Simulation summary

When PbTiO2S (space group P4mm, no. 99) (under 20 GPa) is calculated with GGA-PBE, the V/N is 14.0 Å³ per atom.
We ran GGA-PBEsol on tantalum monoarsenide (space group I4_1md, no. 109) ((110) biaxial strain, ε = +1.5%) and found that its V/N is 17.5 Å³ per atom.
When Cd4MnS5 (space group R3m) (-2% biaxial strain in the (0001) plane) is calculated with WC, the V/N is 23.8 Å³ per atom.
When Sr2RuSnO6 (space group C2/m, no. 12) ((100) biaxial strain, ε = +2%) is calculated with GGA-PBE, the V/N is 13.5 Å³ per atom.
In the lab, MgS (Fm-3m) shows a volume of 17.61 Å³/atom (diffraction). We ran GGA-PBE on magnesium sulphide (space group P6_3mc, no. 186) and found that its V/N is 23.1 Å³ per atom.
When TiTaW2Co12 (space group Amm2, no. 38) ((001) biaxial strain, ε = -1.5%) is calculated with GGA-PBEsol, the V/N is 11.0 Å³ per atom.
When Ga3N2As (space group I-4m2, no. 119) ((100) biaxial strain, ε = -1.5%) is calculated with PET-OMAD-S (machine-learned potential), the V/N is 14.3 Å³ per atom.
As measured, HfN (Fm-3m) has a volume of 11.53 Å³/atom (diffraction). We ran LAK on rock-salt HfN (space group Fm-3m) and found that its V/N is 11.8 Å³ per atom.
Experimentally, unstrained Ir (Fm-3m) has a volume of 14.15 Å³/atom (diffraction). When hexagonal close-packed iridium ((0001) biaxial strain, ε = -3%) is calculated with GFN1-xTB (tight binding), the V/N is 15.0 Å³ per atom.
When Ba2ZrTiO6 (space group P4/mmm, no. 123) ((001) biaxial strain, ε = +2.4%) is calculated with r2SCAN+SOC, the V/N is 14.3 Å³ per atom.
Measurements on Ag5PS4Cl2 (Amm2) find a volume of 21.53 Å³/atom (diffraction). We ran PET-MAD-S 1.6 (machine-learned potential) on Ag5PS4Cl2 (space group Amm2) and found that its V/N is 21.6 Å³ per atom.
In experiments on CuInO2 (R-3m), the volume is 13.60 Å³/atom (diffraction). When copper indium oxide (space group P4mm, no. 99) is calculated with PBE+D3(BJ), the V/N is 12.1 Å³ per atom.